First-principles data

Calculations on AgF2 (Immm) (+4.5% biaxial strain in the (010) plane, other dimensions held) with HSE06+D3(BJ) yield a theoretical band gap of 0.00 eV. When unstrained AgF2 (alpha-AgF2, Pbca) is measured, the band gap is 2.2 eV (ceramic, spectroscopic ellipsometry). Calculations on K2PtI3Br (Amm2) with PBE0 yield a theoretical band gap of 2.89 eV. With GW (G0W0@HSE06), we obtain for Cd3Y2O6 (R3m) (on the lattice of Mg3Y2O6) a theoretical band gap of 2.42 eV. With HSE06, we obtain for Ag4Ge2S4TeSe (Cm) (+2% biaxial strain in the (001) plane) a theoretical band gap of 1.42 eV. Calculations on K4NiPdSe4 (C2/m) with HSE06 yield a theoretical band gap of 1.71 eV. With PBEsol+DMFT, we obtain for MnFe3PtNi3 (Imm2) (-1% biaxial strain in the (001) plane) a theoretical band gap of 0.00 eV. Calculations on Ti3Ag2Al (P4/mmm) with HSE06 yield a theoretical band gap of 0.00 eV. With LDA, we obtain for MgCoPI (Pmm2) a theoretical band gap of 0.00 eV. Calculations on Mo2N (I41/amd) (+2.4% uniaxial strain along [110]) with r²SCAN yield a theoretical band gap of 0.00 eV. As measured, unstrained Mo2N (phase not stated) has a band gap of 0 eV (a metal, no gap). With HSE12s, we obtain for Au2ZnGa3 (Pn-3m) a theoretical band gap of 0.00 eV. Calculations on In7NAs3P3 (R3m) with HSE06 yield a theoretical band gap of 0.00 eV. Calculations on Sb3AsSe3 (R-3m) (on the lattice of Sb3AsTe3) with HSE06+D3(BJ) yield a theoretical band gap of 0.00 eV. Calculations on C5H9I4Hg2NO2 (P1) with HSE06+D3 yield a theoretical band gap of 3.58 eV. With HSE06, we obtain for Hg2SeTe (R3m) a theoretical band gap of 0.00 eV. With HSE12s, we obtain for Mn3N (P6_322) a theoretical band gap of 0.00 eV. Calculations on Cu2ZnSiS4 (Pmn2_1) (+3% uniaxial strain along [010]) with r²SCAN0 yield a theoretical band gap of 3.72 eV. Measurements on unstrained Cu2ZnSiS4 (orthorhombic, wurtzite-derived, Pmn21) find a band gap of 3.25 eV.